As3 Ga1 In2 [Imm2, No. 44], applied [001]–[100] shear of +6.75% by PBE => average nearest-neighbor distance 2.539 Å, distance from indium to the closest atom in its first coordination shell 2.632 Å, distance from In to its farthest first-shell neighbor 2.695 Å
Au1 Li1 O1 [Fddd, No. 70] by PBE => lowest zone-center optical phonon frequency (negative if imaginary) -162.3 cm-1
Mn1 Te1 [P6₃/mmc, No. 194], +3.6% biaxial (0001) strain at constant perpendicular cell length by PBEsol (remark: doubtful) => mean density of states in a window of roughly ±0.2 eV centred on EF 0.296 states/eV per atom
Ba3 O9 Rh2 V1 [P6₃/mmc, No. 194] by PBE+U => a 5.713 Å, lattice constant c 14.25 Å
Mo3Al [Fm-3m] by LAK => cell volume per atom 16 Å3/atom
anatase-type SnO₂ [I4₁/amd, No. 141], +2.4% biaxial (001) strain at constant perpendicular cell length by PBEsol => average nearest-neighbor distance 2.079 Å, distance from oxygen to the closest atom in its first coordination shell 2.079 Å, distance from O to its farthest first-shell neighbor 2.112 Å
Ca2 I1 P1 [R3̄m, No. 166], -1.2% [112̄0] uniaxial strain by PBE+D3(BJ) (remark: doubtful) => effective mass of electrons 0.43 m_0
O3 Sn1 Sr1 [P4/mbm, No. 127], -0.75% isotropic strain within the (001) plane by MACE-MPA-0+D3(BJ) (machine-learned potential) => cell volume per atom 13 Å3/atom [measured: unstrained O3 Sn1 Sr1 (Pnma): volume 13.13 Å³/atom (diffraction)]
Br4 Pb1 Sn1 [R3̄m, No. 166] by rev-vdW-DF2 => lowest zone-center optical phonon frequency (negative if imaginary) 16.10 cm-1
Co1 Cu1 Si2 [Pmn2₁, No. 31], in the unit cell of CoCuGe₂ by r2SCAN => mean density of states in a window of roughly ±0.2 eV centred on EF 0.444 states/eV per atom
HfZrSn2S8 [Pm], +2% biaxial strain in the (001) plane by vdW-DF-cx => computed minimum direct band gap 1.048 eV
chalcopyrite CdSiAs2 [I-42d], +3% biaxial strain in the (001) plane by PBE => cell volume per atom 25 Å3/atom
Al3 Co1 Cu1 [P3m1, No. 156] by PBE => mean density of states in a window of roughly ±0.2 eV centred on EF 0.281 states/eV per atom
Br2 Sr1 [P4₂/mnm, No. 136] by PET-OMAD-S (machine-learned potential) (remark: without LO-TO splitting) => top zone-centre optical mode 143 cm-1
Ba1 Br1 N1 Na2 [P4/mmm, No. 123] by PBEsol => a 4.785 Å, lattice constant c 5.388 Å, crystallographic density Dx 3.732 g/cc, average nearest-neighbor distance 2.651 Å, distance from barium to the closest atom in its first coordination shell 2.694 Å, distance from Ba to its farthest first-shell neighbor 2.694 Å
Bi1 Eu3 Sb5 [P2₁/m, No. 11] by PBE+U => largest atomic spin magnetic moment 6.730 Bohr magnetons
Hf1 S1 Se1 [C2/m, No. 12] by LDA (remark: doubtful: the gap is so narrow that the bands may be inverted) => effective mass of electrons 0.40 m_0
ordered Hf₀.₇₅Zr₀.₂₅Se₂, two-dimensional crystal, biaxially strained in plane by +2.25% by PBE => average nearest-neighbor distance 2.704 Å, thickness between the outermost atoms 3.076 Å, distance from hafnium to the closest atom in its first coordination shell 2.702 Å, distance from Hf to its farthest first-shell neighbor 2.706 Å
Bi2 S3 Sb2 Te3 [R3m, No. 160] by LDA (remark: without LO-TO splitting) => top zone-centre optical mode 240 cm-1
Cu1 Sc1 Te2 [R3̄m, No. 166] by PET-MAD-S 1.6 (machine-learned potential) => E_form -0.8 eV per atom
Pb1 Pd1 S2 [Imma, No. 74] by r2SCAN => a 6.484 Å, unit-cell parameter b 11.60 Å, lattice constant c 4.765 Å, crystallographic density Dx 7.004 g/cc, average nearest-neighbor distance 2.463 Å, distance from palladium to the closest atom in its first coordination shell 2.341 Å
CuPt-ordered In2PAs [R3m] by SevenNet-l3i5 (machine-learned potential) => cell volume per atom 28 Å3/atom
C8 Ta3 Ti4 V1 [C2/m, No. 12], -2.4% [001] uniaxial strain by PBE => cell volume per atom 10 Å3/atom
In2 N4 Sc1 Y1 [R3̄m, No. 166], -3% [112̄0] uniaxial strain by PBEsol0 => computed bandgap energy 3.4 eV
C2 Ge2 Pb3 Sn1 [P3m1, No. 156] by PW91 (remark: doubtful: it includes the strain energy of another functional's geometry) => E_form 0.9 eV per atom
Mn1 Ni2 Pt1 [Pmm2, No. 25], -1% isotropic strain within the (001) plane by SevenNet-0 (machine-learned potential) => elastic strain energy 1.477 meV atom⁻¹, mean in-plane normal stress in the tension-positive convention -1.969 GPa
O2 Sn1 Zn1 [Cm, No. 8], at p = 12 GPa by AM05+U (remark: doubtful: it includes the strain energy of another functional's geometry) => enthalpy relative to the R3̄m phase -189.8 meV atom⁻¹
O5 Ta1 V1 [Cm, No. 8] by PBE => computed bandgap energy 1.6 eV
Ba1 Ca1 Hf2 O6 [Imm2, No. 44] by PBEsol => cell volume per atom 14 Å3/atom
ordered AlP₀.₆As₀.₄ [I4̄m2, No. 119], -1.5% isotropic strain within the (110) plane by PBEsol => cell volume per atom 21 Å3/atom
NiAg [R-3m], +2% biaxial strain in the (11-20) plane by r2SCAN (remark: doubtful: it includes the strain energy of another functional's geometry) => elastic strain energy 17.20 meV atom⁻¹
YFeCu [Imma] by MACE-MPA-0 (machine-learned potential) => E_form 0.0 eV per atom